First-principles data

According to PBEsol, chalcopyrite zinc germanium diarsenide (under uniaxial strain of -3% in the [100] direction) has a volume of 22.1 Å³/atom. When unstrained ZnGeAs2 (I-42d) is measured, the volume is 22.40 Å³/atom (diffraction).

At the PBEsol level, Sn3STe2 (Cm, no. 8) shows a computed band gap of 0.00 eV.